Calculated properties

Q: What does DFT-r2SCAN give for YScNb2Si2 [#46]?
A: The calculated density is 5.286 g/cm3, the average nearest-neighbour interatomic distance is 2.770 Å, the a is 7.638 Å, the b-axis lattice constant is 8.177 Å, the c-axis lattice parameter is 15.12 Å and the average nearest-neighbor distance at the 15-coordinate Y site is 3.336 Å.

Q: What does DFT-r2SCAN give for Zr8CoNiGa2 [#89]?
A: The calculated density is 7.031 g/cm3, the average nearest-neighbour interatomic distance is 2.716 Å, the a is 6.587 Å, the c-axis lattice parameter is 5.371 Å and the average nearest-neighbor distance at the 10-coordinate Co site is 2.722 Å.

Q: What does DFT-r2SCAN give for Nb5Sn3C [#193]?
A: The calculated density is 8.677 g/cm3, the average nearest-neighbour interatomic distance is 2.562 Å, the a is 8.089 Å, the c-axis lattice parameter is 5.624 Å and the average nearest-neighbor distance at the 11-coordinate Sn site is 2.989 Å.

Q: What does DFT-PBEsol give for Mn2InN [#194] (remark: not the ground state)?
A: The calculated density is 8.328 g/cm3, the average nearest-neighbour interatomic distance is 2.161 Å, the a is 2.938 Å, the c-axis lattice parameter is 12.74 Å and the average nearest-neighbor distance at the 3-coordinate Mn site is 1.948 Å.

Task: estimate the DFT-r2SCAN result for CrHf2NbN4 [#119].
Answer: calculated density 10.65 g/cm3, average nearest-neighbour interatomic distance 2.174 Å, a 4.436 Å, c-axis lattice parameter 8.842 Å and average nearest-neighbor distance at the 6-coordinate Hf site 2.222 Å

Task: estimate the DFT-PBEsol result for GdLaO3 [#194].
Answer: calculated density 6.714 g/cm3, average nearest-neighbour interatomic distance 2.321 Å, a 3.859 Å, c-axis lattice parameter 13.20 Å and average nearest-neighbor distance at the 5-coordinate La site 2.284 Å

Task: estimate the DFT-PBEsol result for HgAl2O4 [#111].
Answer: calculated density 5.590 g/cm3, average nearest-neighbour interatomic distance 1.846 Å, a 4.265 Å and average nearest-neighbor distance at the 4-coordinate Hg site 2.247 Å

Q: What does DFT-r2SCAN give for Al3PAs2 [#71]?
A: The calculated density is 4.150 g/cm3, the average nearest-neighbour interatomic distance is 2.557 Å, the a is 3.653 Å, the b-axis lattice constant is 5.189 Å, the c-axis lattice parameter is 11.05 Å and the average nearest-neighbor distance at the 6-coordinate Al site is 2.595 Å.

Task: estimate the DFT-PBEsol result for CaNi5 [#191].
Answer: calculated density 7.013 g/cm3, average nearest-neighbour interatomic distance 2.460 Å, a 4.849 Å, c-axis lattice parameter 3.879 Å and average nearest-neighbor distance at the 18-coordinate Ca site 3.003 Å
In the lab, it shows a density of 6.5 g/cm³ and a = 4.955, c = 3.941 Å (CaCu5 type, standard hexagonal setting; source lists sixfold axis as a).

Task: estimate the r2SCAN+D3(BJ) result for NbW3S4Se4 [#44].
Answer: calculated density 7.681 g/cm3, average nearest-neighbour interatomic distance 2.456 Å, a 3.273 Å, b-axis lattice constant 25.38 Å, c-axis lattice parameter 5.665 Å and average nearest-neighbor distance at the 6-coordinate Nb site 2.522 Å

Q: What does DFT-r2SCAN give for Pt7Pb [#225] (+1% biaxial strain in the (110) plane)?
A: The calculated density is 19.95 g/cm3, the average nearest-neighbour interatomic distance is 2.808 Å, the minimum first-shell distance around Pt is 2.808 Å, the longest center-to-vertex distance in the Pt coordination polyhedron is 2.871 Å and the strain along the (110) plane normal is -1.227 %.

Q: What does DFT-PBEsol give for FeCo9Zn2 [#123]?
A: The calculated density is 9.102 g/cm3, the average nearest-neighbour interatomic distance is 2.477 Å, the a is 3.532 Å, the c-axis lattice parameter is 10.48 Å and the average nearest-neighbor distance at the 12-coordinate Co site is 2.489 Å.

Task: estimate the DFT-r2SCAN result for Ba4ZnAg2Al [#8].
Answer: calculated density 4.896 g/cm3, average nearest-neighbour interatomic distance 3.036 Å, a 9.620 Å, b-axis lattice constant 10.32 Å, c-axis lattice parameter 12.65 Å and lattice parameter β (conventional cell) 112.3 degrees

Task: estimate the DFT-r2SCAN result for MnCo3 [#194].
Answer: calculated density 8.335 g/cm3, average nearest-neighbour interatomic distance 2.483 Å, a 4.980 Å, c-axis lattice parameter 4.299 Å and average nearest-neighbor distance at the 12-coordinate Mn site 2.539 Å

Q: What does r2SCAN+D3(BJ) give for AgAuAl2O4 [#5]?
A: The calculated density is 5.494 g/cm3, the average nearest-neighbour interatomic distance is 1.843 Å, the a is 6.633 Å, the b-axis lattice constant is 8.311 Å, the c-axis lattice parameter is 5.105 Å and the lattice parameter β (conventional cell) is 114.8 degrees.

Q: What does DFT-r2SCAN give for Ga2Al3NSb4 [#160]?
A: The calculated density is 4.743 g/cm3, the average nearest-neighbour interatomic distance is 2.432 Å, the a is 4.152 Å, the c-axis lattice parameter is 50.76 Å and the average nearest-neighbor distance at the 4-coordinate Sb site is 2.615 Å.

Q: What does DFT-PBEsol give for FeCoPtPd [#47]?
A: The calculated density is 13.26 g/cm3, the average nearest-neighbour interatomic distance is 2.635 Å, the a is 3.703 Å, the b-axis lattice constant is 3.749 Å, the c-axis lattice parameter is 3.757 Å and the average nearest-neighbor distance at the 12-coordinate Pd site is 2.642 Å.

Q: What does DFT-r2SCAN give for Cu10AlSn [P-62m]?
A: The calculated density is 8.635 g/cm3, the average nearest-neighbour interatomic distance is 2.556 Å, the a is 4.519 Å, the c-axis lattice parameter is 8.493 Å and the average nearest-neighbor distance at the 12-coordinate Sn site is 2.647 Å.

Q: What does DFT-PBEsol give for CeRu2As2 [#139]?
A: The calculated density is 9.332 g/cm3, the average nearest-neighbour interatomic distance is 2.577 Å, the a is 4.142 Å, the c-axis lattice parameter is 10.21 Å and the average nearest-neighbor distance at the 5-coordinate As site is 2.456 Å.
In the lab, it shows a = 4.17, c = 10.387 Å (300 K, powder XRD).

Task: estimate the rVV10 result for C8H10N2Se6 [#1].
Answer: calculated density 2.827 g/cm3, average nearest-neighbour interatomic distance 1.300 Å, a 6.020 Å, b-axis lattice constant 6.294 Å, c-axis lattice parameter 10.10 Å and average distance from the Se site to its first coordination shell 1.743 Å

Task: estimate the DFT-PBEsol result for ZnIn8 [#139].
Answer: calculated density 7.545 g/cm3, average nearest-neighbour interatomic distance 3.176 Å, a 9.844 Å, c-axis lattice parameter 4.469 Å and average nearest-neighbor distance at the 12-coordinate Zn site 3.183 Å

Task: estimate the DFT-HSE06 result for Hf3Pt2NiGe3 [#156].
Answer: calculated density 12.09 g/cm3, average nearest-neighbour interatomic distance 2.575 Å, a 4.271 Å, c-axis lattice parameter 10.46 Å and average distance from the Hf site to its first coordination shell 2.732 Å

Q: What does DFT-r2SCAN give for LuGaO3 [#194]?
A: The calculated density is 8.093 g/cm3, the average nearest-neighbour interatomic distance is 1.989 Å, the a is 3.442 Å, the c-axis lattice parameter is 11.71 Å and the shortest distance between gallium and a neighbouring atom is 1.909 Å.
Experimentally, LuGaO3 (phase not stated) has a density of 8.8 g/cm³.

Task: estimate the DFT-PBEsol result for cubic AgTaO3.
Answer: calculated density 9.041 g/cm3, average nearest-neighbour interatomic distance 2.141 Å, a 3.955 Å and average nearest-neighbor distance at the 12-coordinate Ag site 2.797 Å
In experiments on AgTaO3 (perovskite type), the density is 9.244 g/cm³ (X-ray cell volume).